crystal & space group & system & theory & remark & result & experiment \\
\hline
LaAlSi & #187 & - & DFT (PBEsol) & - & ⟨v$_F$⟩ 4.125 10⁵ m/s; Drude plasma energy ħω_p averaged over directions 1.848 eV; in-plane Drude plasma frequency 1.886 eV; ρ × λ (directional average) 64.79 10⁻¹⁶ Ω m²; bulk resistivity × MFP, basal plane 62.93 10⁻¹⁶ Ω m²; c-axis resistivity scaling figure of merit (ρ$_{0λ}$) 68.85 10⁻¹⁶ Ω m² & LaAlSi (I41md): plasma energy = 1.49 eV (single crystal, 295 K, infrared reflectivity) \\
B2 ZrRu & Pm-3m & - & PBE+SOC & doubtful & ⟨v$_F$⟩ 6.006 10⁵ m/s & - \\
InGaNAs & #156 & - & DFT (PBEsol) & doubtful & ⟨v$_F$⟩ 4.506 10⁵ m/s & - \\
L12 YIn$_3$ & - & pressurized to 4 GPa & DFT (PBEsol) & doubtful & ⟨v$_F$⟩ 6.906 10⁵ m/s & - \\
B2 ZnAu & - & - & DFT (PBE) & doubtful & ⟨v$_F$⟩ 16.09 10⁵ m/s & - \\
Au$_2$BiSn & #187 & - & DFT (PBEsol) & doubtful & ⟨v$_F$⟩ 7.859 10⁵ m/s & - \\
RhGa$_3$ & #221 & using the RhAl$_3$ cell parameters & DFT (PBE) & doubtful & ⟨v$_F$⟩ 4.666 10⁵ m/s & - \\
ScIn$_3$ & #221 & using the LaIn$_3$ cell parameters & DFT-LDA & - & ⟨v$_F$⟩ 6.050 10⁵ m/s & - \\
InAlNSb & R3m & - & DFT (PBE) & doubtful & ⟨v$_F$⟩ 4.293 10⁵ m/s & - \\
B2 PdCu & - & biaxial ε$_∥$ = +2.4%, (001) plane & DFT (PBEsol) & - & ⟨v$_F$⟩ 3.558 10⁵ m/s; Drude plasma energy ħω_p averaged over directions 5.850 eV; in-plane Drude plasma frequency 5.704 eV; c-axis unscreened plasma energy 6.130 eV; ρ × λ (directional average) 8.735 10⁻¹⁶ Ω m²; bulk resistivity × MFP, basal plane 9.093 10⁻¹⁶ Ω m² & - \\
hexagonal close-packed rhenium & - & biaxial ε$_∥$ = +1.5%, (10$\bar{1}$0) plane & DFT (r2SCAN) & doubtful & ⟨v$_F$⟩ 5.203 10⁵ m/s & - \\
Ag & Fm-3m & +0.75% biaxial strain in the (001) plane & revPBE & - & ⟨v$_F$⟩ 14.09 10⁵ m/s; Drude plasma energy ħω_p averaged over directions 8.989 eV; in-plane Drude plasma frequency 8.989 eV; c-axis unscreened plasma energy 8.990 eV; ρ × λ (directional average) 8.788 10⁻¹⁶ Ω m²; bulk resistivity × MFP, basal plane 8.786 10⁻¹⁶ Ω m² & unstrained Ag (Fm-3m): plasma energy = 8.81 eV, plasma energy = 9.01 eV, plasma energy = 9 eV \\
AgGa & #187 & - & DFT (r2SCAN) & - & ⟨v$_F$⟩ 12.17 10⁵ m/s; Drude plasma energy ħω_p averaged over directions 7.817 eV; in-plane Drude plasma frequency 7.822 eV; c-axis unscreened plasma energy 7.808 eV; ρ × λ (directional average) 10.58 10⁻¹⁶ Ω m²; bulk resistivity × MFP, basal plane 10.57 10⁻¹⁶ Ω m² & - \\
hcp zinc & #194 & - & DFT-LDA & doubtful & ⟨v$_F$⟩ 14.92 10⁵ m/s & - \\
AgCuAl$_2$ & #156 & - & DFT (PBE) & - & ⟨v$_F$⟩ 8.624 10⁵ m/s & - \\
NiAs-type nickel selenide & - & - & RPBE & doubtful & ⟨v$_F$⟩ 4.122 10⁵ m/s & - \\
CrB-type calcium monosilicide & #63 & pressurized to 4 GPa & DFT (PBE) & doubtful & ⟨v$_F$⟩ 3.460 10⁵ m/s & - \\
AgAl$_3$ & #221 & using the CuAl$_3$ cell parameters & DFT-LDA & doubtful & ⟨v$_F$⟩ 12.82 10⁵ m/s & - \\
CsCl-type TiFe & - & using the TiRu cell parameters & DFT (PBEsol) & - & ⟨v$_F$⟩ 3.720 10⁵ m/s; maximum spin magnetic moment on a single atom 0.000 μB & - \\
L12 Ni$_3$Ge & - & - & DFT (r2SCAN) & - & ⟨v$_F$⟩ 1.506 10⁵ m/s & - \\
TiRu & #221 & using the ZrRu cell parameters & DFT (r2SCAN) & doubtful & ⟨v$_F$⟩ 5.232 10⁵ m/s & - \\
GaAu & #129 & - & DFT (PBE) & doubtful & ⟨v$_F$⟩ 8.676 10⁵ m/s & - \\
hcp cadmium & - & - & r2SCAN+D3(BJ) & - & ⟨v$_F$⟩ 14.50 10⁵ m/s & - \\
ZnIn$_2$ & #225 & using the AuIn$_2$ cell parameters & DFT (PBEsol) & doubtful & ⟨v$_F$⟩ 13.73 10⁵ m/s & - \\
CaGe & #63 & - & PBEsol+SOC & doubtful & ⟨v$_F$⟩ 3.822 10⁵ m/s & - \\
NiAs-type zirconium monotelluride & #194 & - & vdW-DF-cx & doubtful & ⟨v$_F$⟩ 3.122 10⁵ m/s & - \\
NiAs-type SnCu & - & - & rev-vdW-DF2 & doubtful & ⟨v$_F$⟩ 9.142 10⁵ m/s & - \\
RuIrCuAg & #99 & - & DFT (r2SCAN) & doubtful & ⟨v$_F$⟩ 4.363 10⁵ m/s & - \\
AgSbTe2 & R-3m & - & DFT (PBEsol) & - & ⟨v$_F$⟩ 7.491 10⁵ m/s; polycrystalline shear modulus in the Voigt-Reuss-Hill approximation 21.64 GPa; isotropic Young's modulus in the Voigt–Reuss–Hill (VRH) scheme 58.06 GPa; elastic constant C$_{11}$ 90.96 GPa; elastic constant C$_{12}$ 41.65 GPa; elastic constant C$_{13}$ 52.05 GPa & - \\
Li$_3$Cu & #221 & - & DFT (PBE) & doubtful & ⟨v$_F$⟩ 6.256 10⁵ m/s & - \\
B2 CoAl & Pm-3m & +1.5% uniaxial strain along [110] & DFT (PBE) & doubtful & ⟨v$_F$⟩ 2.793 10⁵ m/s & - \\
SrPb & #63 & using the SrSn cell parameters & DFT-LDA & doubtful & ⟨v$_F$⟩ 4.187 10⁵ m/s & - \\